Computed values

We ran r2SCAN on Zn6TaZr in #123 and found that its average QTAIM charge of Zr is 1.37 e, its average QTAIM charge of Ta is 0.81 e and its average QTAIM charge of Zn is -0.36 e. We ran r2SCAN on Zn3NiMg2 in #166 and found that its electronic density of states at the Fermi level N(EF) is 0.29 per eV per atom. We ran r2SCAN on Ti3TaSn2 in Cmmm and found that its single-crystal elastic constant C44 is 75.7 GPa, its single-crystal elastic constant C55 is 93.5 GPa and its single-crystal elastic constant C66 is 58.8 GPa. We ran r2SCAN on PtCa6Ba2 in #225 and found that its unscreened intraband plasma energy is 2.34 eV, its lowest bulk plasmon energy is 4.33 eV, its width of the transparent region above the plasmon frequency is 0.00 eV, its localized surface plasmon resonance quality factor −ε1/ε2 at 633 nm is 0.60, its solar absorptance αs (opaque) is 39 % and its T_vis of a 10 nm film is 49 %. When Cs2NaAu3F12 in R-3 is calculated with r2SCAN, the minimum Au–F interatomic distance is 1.93 Å, the minimum Na–F interatomic distance is 2.28 Å and the minimum Cs–F interatomic distance is 3.06 Å. When Sn2Mg3O7 in #36 is calculated with r2SCAN shifted to the HSE06 gap, the direct optical absorption onset E_onset at 1 μm⁻¹ is 4.33 eV, the calculated offset of the absorption onset above the band gap is 0.09 eV, the direct optical absorption onset E_onset at 10 μm⁻¹ is 5.13 eV, the direct absorption coefficient at 589 nm is 0.00 per μm and the η_max of an ideal 0.5 μm thick solar cell (direct transitions only) is 0.0 %. We ran GW (G₀W₀@r2SCAN) on Rb2CdSe2O6 in #166 and found that its calculated Eg is 6.51 eV. Experiment gives Rb2CdSe2O6 (R-3m) a band gap of 4.75 eV (powder, UV-vis diffuse reflectance). When Ca2Mg2Zn in C2/c is calculated with r2SCAN, the σ_abs/V for a small spherical nanoparticle in water at λ = 400–700 nm is 32 μm²/μm³ and the σ_abs/V for a small spherical nanoparticle in water at λ = 700–1350 nm is 3.5 μm²/μm³. We ran r2SCAN on ZnCuScY in #216 (remark: metallic, and in good metals electrons carry most of the heat) and found that its B/G is 2.32, its vl is 4.70 km/s, its transverse sound velocity is 2.46 km/s, its average elastic wave velocity vm is 2.75 km/s, its Debye temperature is 303 K and its lower limit of lattice thermal conductivity is 0.73 W/m-K. We ran r2SCAN+rVV10 on SnCsICl2 in #11 and found that its ΔEf is -1.49 eV atom⁻¹. When RuZrB4 in #65 is calculated with r2SCAN, the electronic density of states at the Fermi level N(EF) is 0.25 per eV per atom. We ran r2SCAN on GaNi6Ge in #123 and found that its logarithmic derivative of the magnetic moment with respect to volume is 1.20 and its inverse volume compressibility is 209 GPa.